tetragonal Mg8Ga intermetallic in I4/mmm, no. 139, (001) slab, t_film = 6.6 Å
functional: r2SCAN meta-GGA
surface energy σ: 0.8 J m-2

orthorhombic ScGaAl intermetallic in Pnma, no. 62
functional: HSE06 hybrid DFT
remark: doubtful: it includes the strain energy of another functional's geometry
enthalpy of formation: -0.6 eV/atom

tetragonal La2ScAg intermetallic in P4mm, no. 99, neutral point defect Ag_Sc, 32-atom supercell, referenced to the pure elements
functional: HSE06 hybrid DFT
remark: doubtful: it includes the strain energy of another functional's geometry
formation energy: 0.1 eV

tetragonal In2S2Te in I4_1md, no. 109, point defect P_S, site fraction 1/12
functional: DFT (PBEsol)
remark: doubtful
net spin magnetisation per cell: 0.333 Bohr magnetons
largest on-site spin moment: 0.084 Bohr magnetons

monoclinic magnesium lead sulfide (Mg2Pb5S7) in C2/m, no. 12, point defect P_S (site 1 of 4), site fraction 1/21
functional: r2SCAN meta-GGA
a-axis length: 6.989 Å
b: 4.035 Å
lattice constant c: 23.89 Å
avg. dopant–NN distance (6 neighbors): 2.800 Å
per-atom volume change ΔV/V0: -0.246 %

V5S4 in I4/m, (101) surface, 5.9 Å film
functional: HISS
calculated bandgap: 0.0 eV

monoclinic Au7Ag3Sn2 intermetallic in P2/m, no. 10, point defect Bi_Sn, site fraction 1/4
functional: OFR2
density of electronic states g(E) within roughly 0.4 eV on either side of the Fermi level: 0.362 states/eV per atom

h-boron nitride in P6_3/mmc, no. 194, point defect Co_B, site fraction 1/24
functional: N12
net spin magnetisation per cell: 2 Bohr magnetons
largest on-site spin moment: 1.398 Bohr magnetons

L10 CoPt, point defect Ir_Pt, with 25% iridium
functional: DFT-LDA
density of electronic states g(E) within roughly 0.4 eV on either side of the Fermi level: 1.395 states/eV per atom
spin polarization near the Fermi level: -24.96 %
net spin magnetisation per cell: 8.014 Bohr magnetons
largest on-site spin moment: 1.610 Bohr magnetons

Pt5Ag3 in Cm, Al substituting for Pt (site 1 of 3), 1 in 20
functional: r2SCAN meta-GGA
density of electronic states g(E) within roughly 0.4 eV on either side of the Fermi level: 0.643 states/eV per atom

MgRuGa2 in P21/c, (010) surface, 7.4 Å film
functional: PET-OMat-S (machine-learned potential)
surface energy σ: 1.4 J m-2

monoclinic Hf2Ta3 intermetallic in C2/m, no. 12
functional: DFT (PBEsol)
Debye temperature (elastic): 204.8 K
observed: Hf2Ta3 (alloy, Im-3m): Debye temperature = 170.9 K (calorimetric, T^3 term of low-temperature heat capacity)

tetragonal Sr5Se4Te in I4/m, no. 87
functional: DFT-LDA
remark: doubtful: it includes the strain energy of another functional's geometry
enthalpy of formation: -2.0 eV/atom

tetragonal Fe8Zn intermetallic in I4/mmm, no. 139, (110) slab, t_film = 11.9 Å
functional: r2SCAN meta-GGA
density of electronic states g(E) within roughly 0.2 eV on either side of the Fermi level: 0.713 states/eV per atom
spin polarization near the Fermi level: -58.95 %
largest on-site spin moment: 3.039 Bohr magnetons

mitrofanovite Pt3Te4 in R-3m, Y substituting for Pt (next to 6 Te), 1 in 21
functional: HSE06 hybrid DFT
remark: doubtful
energy of substitution: -0.8 eV

tetragonal Ta3Au intermetallic in P4/mmm, no. 123, (110) slab, t_film = 7.1 Å
functional: HSE06 hybrid DFT
work function φ: 4.6 eV

trigonal uranium copper arsenide (UCu2As2) in P-3m1, no. 164, (11-20) slab, t_film = 4.0 Å
functional: DFT (PBEsol)
work function φ: 4.1 eV

orthorhombic magnesium chromium gallium sulfide (MgCrGaS4) in Imma, no. 74, neutral point defect V_Mg, supercell size: 28 atoms
functional: r2SCAN meta-GGA
average outward displacement of the defect's nearest neighbors: -0.006 Å
maximum atomic displacement in the host lattice: 0.114 Å

orthorhombic barium yttrium copper telluride (BaYCuTe3) in Cmcm, no. 63, point defect Sb_Te (6-fold site), site fraction 1/18
functional: WC
remark: doubtful: it includes the strain energy of another functional's geometry
energy of substitution: 1.6 eV

AsSBr in P21/m, sheet, 3 layers
functional: HSE06+D3
ionization potential: 6.7 eV

hexagonal strontium iridium nitride (Sr3IrN3) in P6_3/m, no. 176, (0001) slab, t_film = 7.9 Å
functional: HSE06 hybrid DFT
remark: doubtful: it includes the strain energy of another functional's geometry
surface energy σ: 0.7 J m-2

tetragonal Ti5Nb2Au intermetallic in I4/mmm, no. 139, point defect W_Ti (next to 8 Ti), site fraction 1/20
functional: r2SCAN+SOC
density of electronic states g(E) within roughly 0.4 eV on either side of the Fermi level: 1.319 states/eV per atom

GeSi3 in P-4m2, Sn substituting for Si (site 3 of 4), 1 in 24
functional: DFT-LDA
remark: doubtful: it includes the strain energy of another functional's geometry
energy of substitution: 0.5 eV

SrMg2Zn2In2 in R-3m, (11-20) surface, 11.5 Å film
functional: r2SCAN meta-GGA
nearest-neighbor distance averaged over all atoms: 2.841 Å
distance between the top and bottom atomic planes of the slab: 9.573 Å
shortest nearest-neighbor distance: 2.563 Å